Simulation summary

We ran HSE06 on CaZr2Ru2 (space group I4/mmm) and found that its formation energy is -0.27 eV atom⁻¹. When Y₄CNO₂ (space group I4/mmm, no. 139) is calculated with PBEsol, the formation energy is -2.17 eV atom⁻¹. When Zr2SiSb3 (space group P-4m2) is calculated with HSE06, the computed band gap is 0.00 eV. When CsRb₃K₂As₂ (space group P3m1, no. 156) (at 1 GPa) is calculated with PET-OMAD-S (machine-learned potential), the minimum optical phonon frequency ω_min at the Γ point (imaginary modes negative) is 40.10 cm⁻¹. We ran SG4 on RbNaNb₂O₆ (space group Pm, no. 6) (remark: doubtful: the cell's symmetry or starting geometry may have kept it from a lower structure) and found that its orientationally averaged electronic relative permittivity ε_r,∞ is 5.333. We ran HISS+SOC on Zr₂PtPdSi₂ (space group P6̄m2, no. 187) and found that its computed band gap is 0.00 eV. When Cu₃Sn (space group P6₃/mmc, no. 194) is calculated with MS1, the average volume per atom is 13.7 Å3/atom. Measurements on Cu3Sn (Cmcm) find a volume of 14.29 Å³/atom (293 K, diffraction). We ran AM05 on K2CaSnGeS4 (space group Cm) (remark: doubtful: the cell and its end members may not have kept one structure) and found that its formation energy referenced to the C2/m phases of K₂CaSn₂S₄ and K₂CaGe₂S₄ is 1.684 meV per atom. We ran LC-ωPBE on HgZnSe2 (space group P3m1) (on the lattice of HgZnS2) and found that its computed minimum direct energy gap is 5.571 eV. We ran mBEEF on TaPt (space group P4/nmm, no. 129) and found that its formation energy is -0.66 eV atom⁻¹. We ran r2SCAN+SOC on Ca₃Cd₂ (space group P3̄m1, no. 164) (lattice parameters set to Ca₃Ag₂ values) and found that its D(E) averaged from about 0.2 eV below to about 0.2 eV above E_F is 0.681 states/eV per atom. We ran r2SCAN on Ba₃In₂O₆ (space group I4/mmm, no. 139) ([110] axis strained uniaxially by +1%) and found that its strain energy is 0.894 meV per atom and its axial stress under uniaxial loading (tensile positive) is 1.639 GPa.